First-principles data

| Formula | Symmetry | Case | Theory | Remark | Result | experimental value |
|---|---|---|---|---|---|---|
| Mn$_{8}$Cr | I4/mmm, #139 | fixed V$_{8}$Cr cell | r2SCAN | doubtful | total magnetic moment per atom 2.6 Bohr magnetons per atom | - |
| Cr$_{2}$B | I4/mcm, #140 | under 3 GPa | r2SCAN-L | - | cell volume per atom 9 A^3/atom | Cr2B (I4/mcm) at ambient pressure: volume = 9.67 Å³/atom (diffraction) |
| YPt$_{2}$B$_{2}$ | Fddd, #70 | - | MACE-MPA-0 (machine-learned potential) | doubtful: it relaxed to a cell whose proportions differ from the given one's by over 8%; without LO-TO splitting | top zone-centre optical mode 649 cm^-1 | - |
| CaYPd$_{4}$Si$_{2}$P$_{2}$ | P4mm, #99 | - | LDA | - | cell volume per atom 16 A^3/atom | - |
| V$_{2}$SnS$_{4}$Se$_{2}$ | P3m1, #156 | - | r2SCAN+rVV10 | - | density of states N(E) averaged over approximately E$_{F}$ ± 0.2 eV 0.353 states/eV per atom; DOS spin polarization near E$_{F}$ 5.23 %; largest local magnetic moment (spin contribution) 1.125 μB | - |
| MgAg$_{2}$Cd | P4/mmm, #123 | - | r2SCAN | - | cell volume per atom 18 A^3/atom | MgAg2Cd (Fm-3m): volume = 18.29 Å³/atom (diffraction) |
| Pb5Hg2Se2Te5 | R3m | - | PBEsol | - | formation energy -0.3 eV per atom | - |
| Ru$_{2}$NiSn | P4/mmm, #123 | - | RPA@PBEsol | doubtful: it includes the strain energy of another functional's geometry | formation energy 0.1 eV per atom | - |
| scheelite-type LuVO$_{4}$ | - | - | PBEsol | - | m$_{e}$* 2.04 m₀ | - |
| RhSbS | Pmn2$_{1}$, #31 | - | MACE-MPA-0 (machine-learned potential) | - | cell volume per atom 20 A^3/atom | - |
| LiHfIrSn | F-43m | - | LDA | without LO-TO splitting | top zone-centre optical mode 391 cm^-1 | - |
| Hf$_{3}$Ta$_{4}$TiSi$_{4}$ | Amm2, #38 | +2% biaxial strain parallel to (001), zero out-of-plane strain | r2SCAN-L | - | density of states N(E) averaged over approximately E$_{F}$ ± 0.4 eV 0.546 states/eV per atom | - |
| Sn$_{3}$Ge$_{7}$Si$_{2}$ | Cm, #8 | biaxial ε$_{∥}$ = -1%, (010) plane | r2SCAN | - | maximum first-shell bond length around germanium 2.640 Å; out-of-plane strain ε$_{⊥}$ for the (010) orientation 0.479 % | - |
| YFeB | P4/nmm, #129 | under 8 GPa | PBEsol | - | unit-cell parameter a 3.491 Å; unit-cell edge length c 6.775 Å; ρ 6.256 g/cm3; mean NN distance 2.256 Å; dilatation ΔV/V -11.52 % | - |
| TiV$_{4}$Mo | F-43m, #216 | - | PBEsol | - | density of states N(E) averaged over approximately E$_{F}$ ± 0.2 eV 1.610 states/eV per atom; modulus of rigidity (Hill average) 34.71 GPa; VRH Young's modulus 98.35 GPa; elastic constant C$_{11}$ 250.1 GPa; elastic constant C$_{12}$ 170.0 GPa; elastic constant C$_{44}$ 31.54 GPa | - |
| VNb5Sn2 | P-4m2 | +1.6% biaxial strain in the (100) plane | PET-OMat-S (machine-learned potential) | - | cell volume per atom 19 A^3/atom | - |